{"formula": "trigonal Fe2Te", "sg": "#164", "xc": "rVV10", "electronic density of states near the Fermi level (within about 0.2 eV) [states/eV per atom]": 1.012, "spin polarization near the Fermi level [%]": -33.42, "maximum local spin moment [μB]": 2.201, "atomic orbital magnetic moment (most magnetic element) [μB]": 0.047, "Voigt–Reuss–Hill shear modulus [GPa]": 22.97, "Young's modulus E in the Hill approximation [GPa]": 58.82}
{"formula": "Nb2Ru", "sg": "I4/mmm", "case": "(001) surface, 4.8 Å film", "xc": "optB88-vdW", "electronic density of states near the Fermi level (within about 0.2 eV) [states/eV per atom]": 1.453}
{"formula": "cubic Mn3Pt", "sg": "#221", "xc": "mBEEF", "electronic density of states near the Fermi level (within about 0.2 eV) [states/eV per atom]": 1.350, "average Fermi velocity [10⁵ m/s]": 2.651, "spin polarization near the Fermi level [%]": 19.35, "maximum local spin moment [μB]": 2.789, "lab value": "ordered moment = 3 μB (for Mn, give or take 0.3, at 77 K, by neutron diffraction, on a powder)"}
{"formula": "trigonal ordered Zr0.75Ti0.25As", "sg": "#156", "xc": "r2SCAN", "electronic density of states near the Fermi level (within about 0.2 eV) [states/eV per atom]": 0.359}